Calculated properties

| formula | symmetry | system | method | remark | result | measured |
|---|---|---|---|---|---|---|
| Ca2Mg(CO3)3 | #159 | (10-10) surface | r2SCAN meta-GGA | - | surface energy 0.7 J/m² | - |
| Cd3Te2Se | #9 | - | HSE06 hybrid DFT | - | formation energy -0.6 eV per atom | - |
| SrYIn | Pnma | - | r2SCAN meta-GGA | - | density 4.69 g/cm³; energy above competing phases 27 meV/atom; cohesive energy 3.23 eV/atom | - |
| AgSbTe | #62 | - | r²SCANh | - | formation energy -0.1 eV per atom | - |
| HP-bismuth oxide | - | (11-21) surface | r²SCAN+rVV10 | - | surface energy 0.7 J/m² | - |
| CuSb2F12 (copper(II) hexafluoroantimonate) | #2 | - | HSE06 hybrid DFT | - | calculated band gap 4.5 eV | - |
| Mg2FeH6 (magnesium iron hydride) | #225 | - | r2SCAN meta-GGA | - | bulk modulus 85 GPa | bulk modulus = 75.4 GPa (powder, high-pressure synchrotron X-ray diffraction) |
| Fe3B2 | #127 | - | r2SCAN meta-GGA | - | bulk modulus 235 GPa | - |
| Rb2PbO2 | #2 | - | r²SCAN+rVV10 | - | magnetic moment 0.0 μB per atom | - |
| Cu8Ag | #139 | (301) surface | r2SCAN meta-GGA | - | surface energy 1.4 J/m² | - |
| GeP2S6 | #146 | - | r²SCAN+rVV10 | - | volume 21 Å³ per atom | - |
| monoclinic magnesium tungstate | - | - | G₀W₀@r²SCAN, before the exciton | - | calculated band gap by G0W0, before the exciton 5.38 eV | - |
| LaCu4Si3 | #123 | - | r2SCAN meta-GGA | - | density 6.28 g/cm³; energy above competing phases 69 meV/atom; cohesive energy 4.55 eV/atom; states at Fermi level 0.35 per eV per atom | - |
| CuCrZrSe4 | #91 | - | r2SCAN meta-GGA | - | bulk modulus 76 GPa | - |
| InSn2Sb | #122 | - | r²SCAN+rVV10 | - | volume 35 Å³ per atom | - |
| Cs2Th2Se5 | #64 | - | r²SCAN+rVV10 | - | formation energy -1.9 eV per atom | - |
| Th2TcAl3 | #194 | (11-20) surface | r2SCAN meta-GGA | - | surface energy 1.5 J/m² | - |
| CuAuSn | #139 | (112) surface | DFT (PBEsol) | - | surface energy 0.8 J/m² | - |
| ZnBe3Se4 | #215 | - | r2SCAN meta-GGA | - | magnetic moment 0.0 μB per atom | - |
| CoNi | #227 | - | r2SCAN meta-GGA | - | density 9.21 g/cm³; energy above competing phases 43 meV/atom; cohesive energy 4.67 eV/atom; states at Fermi level 0.98 per eV per atom | - |
| SiO2 (silica) | #8 | (010) surface | r2SCAN meta-GGA | - | work function 7.0 eV | SiO2 (phase not stated): work function = 5 eV |
| α-boron oxide | - | - | DD-RSH-CAM | - | calculated excess of the least direct gap over the band gap by DD-RSH-CAM 0.27 eV | - |
| CdF2 (cadmium fluoride) | #136 | - | r2SCAN meta-GGA | - | density 5.46 g/cm³; cohesive energy 3.39 eV/atom | CdF2 (Fm-3m): density = 6.33 g/cm³ (298 K), cohesive energy = 3.32 eV per atom (heats of formation) |
| Ag3AsS4 | Pmn21 | - | the Wannier-Mott model (on r²SCAN's masses and permittivity) | by the Wannier-Mott model | calculated binding energy of the exciton that the optical gap counts 0.04 eV | - |